r²SCAN+D3(BJ) gives the zirconium tin titanium telluride Zr$_{2}$SnTiTe$_{8}$ in C2/m a cell length a of 13.90 Å, a unit-cell edge length b of 8.035 Å, a cell length c of 8.224 Å, a mass per unit volume of 6.019 g/cm3, an average nearest-neighbor distance of 2.844 Å and a lattice parameter β (conventional cell) of 124.7 °. r²SCAN gives the copper silver titanium telluride Cu$_{3}$AgTiTe$_{4}$ in I222 (biaxially strained by -0.8% in the (001) plane) a cell length a of 5.950 Å, a unit-cell edge length b of 6.185 Å, a cell length c of 12.11 Å, a mass per unit volume of 6.385 g/cm3, an average nearest-neighbor distance of 2.582 Å and a shortest Ti–neighbor distance in the first coordination shell of 2.674 Å. PBEsol gives the silver tin antimonide Ag$_{4}$SnSb in P4mm a cell length a of 4.191 Å, a cell length c of 6.831 Å, a mass per unit volume of 9.301 g/cm3 and an average nearest-neighbor distance of 2.805 Å. HSE06 predicts that the cadmium hafnium titanium oxide Cd$_{2}$HfTiO$_{6}$ in R3 (-3% uniaxial deformation along [0001]) has a cell length a of 5.411 Å, a cell length c of 14.52 Å, a mass per unit volume of 7.402 g/cm3, an average nearest-neighbor distance of 2.012 Å, a shortest Hf–neighbor distance in the first coordination shell of 2.016 Å and a longest Hf–X distance (X = first-shell neighbor) of 2.141 Å. r²SCAN+rVV10 gives In$_{2}$B$_{4}$PSb$_{5}$ in P3m1 (biaxially strained by +1.5% in the (0001) plane) a cell length a of 3.535 Å, a cell length c of 24.39 Å, a mass per unit volume of 5.741 g/cm3, an average nearest-neighbor distance of 2.314 Å, a shortest B–neighbor distance in the first coordination shell of 2.109 Å and a longest B–X distance (X = first-shell neighbor) of 2.354 Å. r²SCAN gives GeSb$_{2}$Se$_{2}$Te$_{2}$ in R-3m a cell length a of 4.155 Å, a cell length c of 37.70 Å, a mass per unit volume of 6.446 g/cm3 and an average nearest-neighbor distance of 2.893 Å. r²SCAN predicts that La$_{8}$Sb$_{3}$As$_{2}$S$_{3}$ in C2/m (+0.5% uniaxial deformation along [001]) has a cell length a of 15.28 Å, a unit-cell edge length b of 8.810 Å, a cell length c of 8.863 Å, a mass per unit volume of 5.869 g/cm3, an average nearest-neighbor distance of 3.094 Å and a shortest La–neighbor distance in the first coordination shell of 3.052 Å. HSE06+D3 gives C$_{3}$H$_{9}$ClSi in P2$_{1}$/m a cell length a of 6.264 Å, a unit-cell edge length b of 7.637 Å, a cell length c of 6.551 Å, a mass per unit volume of 1.152 g/cm3, an average nearest-neighbor distance of 1.218 Å and a lattice parameter β (conventional cell) of 91.59 °. Experiment gives it a = 6.292, b = 7.735, c = 6.745 Å (single crystal, 157 K, single-crystal X-ray diffraction, on the paper's own axes). r²SCAN predicts that V$_{10}$CuAu intermetallic in C2/m has a cell length a of 8.711 Å, a unit-cell edge length b of 6.063 Å, a cell length c of 6.468 Å, a mass per unit volume of 7.946 g/cm3, an average nearest-neighbor distance of 2.487 Å and a lattice parameter β (conventional cell) of 109.6 °. r²SCAN gives Hf5ZrSe8 in P1 (+1% uniaxial strain along [001]) a cell length a of 7.249 Å, a unit-cell edge length b of 7.372 Å, a cell length c of 7.502 Å, a mass per unit volume of 8.685 g/cm3, an average nearest-neighbor distance of 2.672 Å and a shortest Se–neighbor distance in the first coordination shell of 2.637 Å. r²SCAN predicts that rutile-type tantalum dioxide (biaxially strained by -1.2% in the (110) plane) has a cell length a of 4.955 Å, a cell length c of 2.818 Å, a mass per unit volume of 10.22 g/cm3, an average nearest-neighbor distance of 1.989 Å, a shortest O–neighbor distance in the first coordination shell of 1.975 Å and a longest O–X distance (X = first-shell neighbor) of 2.079 Å. When unstrained TaO2 (tetragonal, P42/mnm) is measured, a = 4.709, c = 3.065 Å and the density is 10 g/cm³ (298 K). r²SCAN predicts that famatinite Cu$_{3}$SbS$_{4}$ in I-42m (+1.6% uniaxial deformation along [110]) has a cell length a of 5.413 Å, a cell length c of 10.63 Å, a mass per unit volume of 4.698 g/cm3, an average nearest-neighbor distance of 2.311 Å, a shortest S–neighbor distance in the first coordination shell of 2.290 Å and a longest S–X distance (X = first-shell neighbor) of 2.448 Å. Experiment gives unstrained Cu3SbS4 (I-42m) a = 5.38 Å (X-ray powder photographs). Experiment gives unstrained Cu3SbS4 (famatinite, I-42m) a density of 4.52 g/cm³.